We ran r²SCAN on Ti3TaRu2 (P4/mmm) and found that its plasma frequency is 4.61 eV, its rms Fermi velocity is 4.25 ×10⁵ m/s, its resistivity times mean free path is 10.6 ×10⁻¹⁶ Ω m², its lowest plasma frequency is 3.51 eV, its highest plasma frequency is 5.08 eV and its resistivity times mean free path along best axis is 8.79 ×10⁻¹⁶ Ω m². We ran r²SCAN on Mg5Pd2 (P6_3/mmc) and found that its interband ε2 (3 eV) is 6.1 and its interband ε2 (5 eV) is 2.7. As measured, Ca2CuO2Cl2 (I4/mmm) has a volume of 15.99 Å³/atom (diffraction). When Ca2CuO2Cl2 (I4/mmm) is calculated with r2SCAN+U, the volume is 16.1 Å³/atom. We ran r²SCAN on HfNb8 (C2/m) and found that its width of hyperbolic range is 0.00 eV and its mean interband ε2 from 800 to 2500 nm is 45. When Ca3ScSe4 (P4/mmm) is calculated with r²SCAN, the states at the Fermi level per eV per atom of its element (Ca 3d) is 0.15, the states at the Fermi level per eV per atom of its element (Sc 3d) is 1.53 and the states at the Fermi level per eV per atom of its element (Se 4p) is 0.033. When Ba3WN4 (Pmn2_1) is calculated with r2SCAN + SOC, the valence spin splitting is 0.00 meV and the conduction spin splitting is 0.00 meV. When Ca2Ge3 (Cmcm) is calculated with r²SCAN, the electrons per atom (filled shells, Ge 4s) is 1.5, the band centre from the Fermi level (filled shells, Ge 4s) is -8.56 eV, the electrons per atom (filled shells, Ge 4p) is 3.3 and the band centre from the Fermi level (filled shells, Ge 4p) is -2.90 eV. We ran r2SCAN+U+rVV10 on SrAgMnCl6 (P-31c) and found that its mean Bader basin volume (Ag) is 18.0 Å³, its mean Bader basin volume (Sr) is 18.9 Å³, its mean Bader basin volume (Mn) is 10.2 Å³ and its mean Bader basin volume (Cl) is 29.1 Å³.